DFT results

defect chalcopyrite mercury gallium selenide by GGA-PBEsol -> lowest zone-center optical phonon frequency (negative if imaginary) 49.58 cm-1
SiO2 [I-4] by GGA-PBE -> atomic volume 16 A^3/atom [lab value: SiO2 (P3221): volume = 12.55 Å³/atom (diffraction)]
rutile tungsten dioxide [P4_2/mnm, No. 136] by optB88-vdW -> atomic volume 11 A^3/atom [lab value: WO2 (P21/c): volume = 11.09 Å³/atom (diffraction)]
CoIr2Si6 [P-3m1, No. 164], +1% uniaxial strain along [1-100] by optB86b-vdW -> atomic volume 15 A^3/atom
LiPdSn2 [Fm-3m, No. 225] by WC -> lowest zone-center optical phonon frequency (negative if imaginary) 85.57 cm-1
MgZn5S6 [Cm, No. 8], +3% uniaxial strain along [001], other dimensions held by PET-MAD-S 1.6+D3(BJ) (machine-learned potential) -> strain energy per atom 6.109 meV/atom, uniaxial stress (+ tensile, − compressive) 3.260 GPa
SnP2 [Pa-3, No. 205] by MACE-MPA-0 (machine-learned potential) -> lowest zone-center optical phonon frequency (negative if imaginary) 58.68 cm-1
ordered ZnS0.5Se0.5 [R3m, No. 160] by DFT-LDA (remark: without LO-TO splitting) -> highest phonon wavenumber at q = 0 (without LO–TO splitting) 318 cm-1
YScSi2O7 [C2, No. 5], -0.75% biaxial strain in the (001) plane by GGA-PBE -> lattice parameter a 6.700 angstrom, lattice parameter b 8.710 angstrom, c 4.768 angstrom, density ρ 3.681 g/cm³, average nearest-neighbour interatomic distance 1.738 angstrom, shortest Sc–neighbor distance in the first coordination shell 2.115 angstrom
vanadium(III) oxybromide, nanosheet by LDA+U -> valence band maximum below the vacuum level 6.5 eV
RuIr3Ni2Si3 [P3m1] by r²SCAN -> E_form -0.2 eV/atom
BaHg [Pm-3m, No. 221] by PBE+D3 -> density of states within about 0.2 eV of the Fermi energy 0.697 states/eV per atom, mean Fermi velocity ⟨vF⟩ 6.656 10⁵ m/s